Calculated properties

PBEsol gives rocksalt HK a volume of 22.0 Å³ per atom. In the lab, it shows a volume of 23.15 Å³/atom (diffraction). r²SCAN predicts that antifluorite PRh2 has an electron-phonon coupling constant λ of 0.182 and an electrons' mean free path at 300 K of 24.82 nm. PBEsol gives B4HfNb [Pmmm, no. 47] a density of 9.270 g/cm³, a mean distance to the nearest neighbour of 2.013 Å, a mean distance from Hf to its 12 nearest neighbours of 2.464 Å and a mean distance from Nb to its 12 nearest neighbours of 2.457 Å. PBEsol predicts that C2GeSi [P-4m2, no. 115] (biaxial ε_∥ = +2%, (100) plane) has a bulk modulus of 177 GPa. rSCAN predicts that cubic CdSe [F-43m, no. 216] has a calculated band gap of 1.03 eV. In experiments on it, the band gap is 1.7 eV (zincblende, 300 K). PBEsol gives SrCd [Pm-3m] an electron-phonon coupling constant λ of 0.343 and an electrons' mean free path at 300 K of 7.946 nm. PBE predicts that CNi2 [I4/mcm, no. 140] (remark: doubtful) has a density of states within about 0.2 eV of the Fermi level of 0.434 states/eV per atom. PBEsol predicts that KZnP [P-6m2] has an electron effective mass of 0.14 electron masses. PBEsol predicts that AgCu2Ir [P3m1, no. 156] has an elastic Debye temperature of 317.4 K. PBEsol predicts that hexagonal SZn has an elastic constant C33 of 150.6 GPa, an elastic constant C44 of 28.34 GPa, a Poisson's ratio (Hill average) of 0.313, a longitudinal speed of sound in a polycrystal of 5.430 km/s, a transverse speed of sound in a polycrystal of 2.833 km/s and an elastic Debye temperature of 352.6 K. In the lab, it shows a C33 of 138 GPa (single crystal, ultrasonic), a C44 of 29 GPa (single crystal, ultrasonic) and a Poisson's ratio of 0.31 (single crystal). In the lab, SZn (F-43m) shows a longitudinal speed of sound of 5.4 km/s (from the elastic moduli and density). In the lab, SZn (sphalerite, F-43m) shows a transverse speed of sound of 2.56 km/s (mean value for mineral). In the lab, SZn (β (cubic), F-43m) shows a Debye temperature of 340 K (single crystal). PBEsol gives LiPN2 [I-42d] (at 15 GPa) a hole mass (harmonic mean over directions) of 1.236 m_e. r²SCAN gives CaCu5-type LaCu5 [P6/mmm] a formation energy of -0.14 eV per atom. As measured, LaCu5 (P6/mmm) has a formation enthalpy of -75.7 kJ/mol, or -0.131 eV/atom (298 K). PET-OMAD-S (machine-learned potential) predicts that pyrite-type MgSe2 [Pa-3] has a mean lattice thermal conductivity at 300 K of 5.279 W/(m K) and a mean lattice thermal conductivity at 300 K with a single isotope of each element of 5.648 W/(m K). PET-OMAD-S (machine-learned potential) predicts that CaGe [Cmcm, no. 63] has a volume of 24.0 Å³ per atom. PET-OMat-S (machine-learned potential) gives Al2Ni [P-3m1, no. 164] a volume of 13.8 Å³ per atom. PBEsol predicts that Hg2S3Zn [P3m1, no. 156] has a shear modulus (Hill average) of 19.09 GPa, a Young's modulus (Hill average) of 52.07 GPa, an elastic constant C11 of 89.42 GPa, an elastic constant C12 of 47.28 GPa, an elastic constant C13 of 48.01 GPa and an elastic constant C33 of 112.7 GPa.